| Crystal | Space group | System | Theory | Remark | Result | experiment |
|---|---|---|---|---|---|---|
| AcOH | R-3m | - | r2SCAN | - | a 4.201 angstrom; lattice parameter c 20.87 angstrom; volumetric mass density 7.622 g/cm^3; mean nearest-neighbor separation 2.563 angstrom | - |
| TiWSSe₃ | P3m1 | - | rVV10 | without LO-TO splitting | ω_max(Γ) 361 1/cm | - |
| BaPb₂V₆O₁₈ | C2 | applied [001]–[010] shear of +4.5% | HSE06 | - | mean nearest-neighbor separation 1.766 angstrom; d_min(O–first shell) 1.619 angstrom; first-shell O bond distance (max.) 1.809 angstrom | - |
| CoC2N2S2 | C2/m | at 1.5 GPa | r2SCAN+rVV10 | - | a 10.48 angstrom; cell length b 3.615 angstrom; lattice parameter c 5.835 angstrom; volumetric mass density 2.721 g/cm^3; mean nearest-neighbor separation 1.415 angstrom; d_min(S–first shell) 1.638 angstrom | CoC2N2S2 (C2/m) at ambient pressure: density 1.955 g/cm³; CoC2N2S2 (C2/m): a = 10.612, b = 3.709, c = 6.14 Å (1.5 K, neutron powder diffraction, on the paper's own axes) |